DFT results

crystal	space group	case	expt.	method	remark	volume [Å³/atom]
orthorhombic Fe<sub>3</sub>GaIn<sub>2</sub>Ir<sub>3</sub>Ti<sub>3</sub>	Imm2, orthorhombic	-	-	MACE-MPA-0 (machine-learned potential)	-	14.8
monoclinic Al<sub>3</sub>Hf<sub>2</sub>N<sub>4</sub>Y	Cm, monoclinic	-	-	rVV10	-	13.4
tetragonal Cs<sub>2</sub>FNbO<sub>3</sub>	I4mm, tetragonal	-	-	vdW-DF3-opt1	-	17.9
orthorhombic Ag<sub>2</sub>GaSnSr	Imm2, orthorhombic	-	-	optB88-vdW	-	24.6
cubic ScSi<sub>4</sub>Zr	F-43m, cubic	-	-	MACE-MPA-0 (machine-learned potential)	-	15.8
monoclinic O<sub>6</sub>P<sub>2</sub>Pb	C2/m, monoclinic	-	O6P2Pb (P21/c): volume 13.91 Å³/atom (diffraction)	PBEsol	-	14.9
trigonal AuIn<sub>2</sub>Ni	P-3m1, trigonal	-	-	HSE06	-	19.8
orthorhombic Mo<sub>5</sub>W	Cmmm, orthorhombic	-	-	EAM (force field)	-	15.7
c-boron nitride	-	-	volume 5.91 Å³/atom (diffraction)	PBEsol+D4	-	5.8
RbMgAsCl6	P312	-	-	LDA	-	27.5
Hg3ZnSe4	Amm2	at 2 GPa	-	MS2	-	26.5
cubic AsRhSe	P2<sub>1</sub>3, cubic	under 10 GPa	-	PBEsol	-	16.3
monoclinic Al<sub>2</sub>Li<sub>2</sub>S<sub>3</sub>Se	C2, monoclinic	-	-	HSE06	-	20.6
monoclinic CGe<sub>6</sub>Si	Pm, monoclinic	-	-	PET-OMAD-S (machine-learned potential)	-	19.3
orthorhombic AlAu<sub>3</sub>	Imm2, orthorhombic	-	-	PBEsol	doubtful	16.5
KTaO3	R-3	-	KTaO3 (Pm-3m): volume 12.69 Å³/atom (298 K, diffraction)	r2SCAN	-	15.2
orthorhombic CsI<sub>3</sub>Zn	Cmc2<sub>1</sub>, orthorhombic	-	-	PET-MAD-S 1.6 (machine-learned potential)	-	44.5
orthorhombic AlSi<sub>2</sub>Y<sub>2</sub>	Immm, orthorhombic	-	volume 20.17 Å³/atom (diffraction)	r²SCAN+SOC	-	20.4
cubic LiLuNiSn	F-43m, cubic	(001) plane strained biaxially by +2%	-	r2SCAN	-	17.0
monoclinic LiNbO<sub>8</sub>Ta<sub>2</sub>	Cm, monoclinic	-	-	SCAN+rVV10	-	13.1
trigonal Al<sub>3</sub>As<sub>4</sub>In	P3m1, trigonal	-	-	HSE06	-	24.2
tetragonal Cr<sub>7</sub>V	I4/mmm, tetragonal	-	-	r²SCAN+rVV10	-	11.4
orthorhombic Ga<sub>3</sub>InPSb<sub>3</sub>	Pmm2, orthorhombic	-	-	HSE06	-	28.0
tetragonal PtV	P4/mmm, tetragonal	ε_[001] = +1%, uniaxial	unstrained PtV (P4/mmm): volume 14.08 Å³/atom (diffraction)	PET-OMat-S (machine-learned potential)	-	14.3
tetragonal Ge<sub>3</sub>Si<sub>2</sub>Sn	I-4m2, tetragonal	ε_[001] = -2%, uniaxial	-	r2SCAN	-	23.3
orthorhombic MgO<sub>3</sub>Zn<sub>2</sub>	Pmm2, orthorhombic	-	-	SevenNet-l3i5 (machine-learned potential)	-	12.3
monoclinic HfO<sub>4</sub>Zn<sub>2</sub>	C2/m, monoclinic	(010) plane strained biaxially by +1%	-	MACE-MPA-0+D3(BJ) (machine-learned potential)	-	12.9
LaAu2Zn2	I4/mmm	-	-	vdW-DF-cx	-	20.5
rhombohedral As<sub>2</sub>B<sub>4</sub>PSb	R3m, rhombohedral	-	-	SevenNet-l3i5 (machine-learned potential)	-	14.3
monoclinic Ag<sub>2</sub>BiTe<sub>4</sub>Y	P2/m, monoclinic	-	-	vdW-DF-C09	-	28.7
tetragonal BaNa<sub>2</sub>O<sub>4</sub>Pt	I-4m2, tetragonal	-	-	r²SCAN+D3(BJ)-ATM	-	15.1
orthorhombic AsCdP	I2<sub>1</sub>2<sub>1</sub>2<sub>1</sub>, orthorhombic	-	-	vdW-DF3-opt2	-	23.8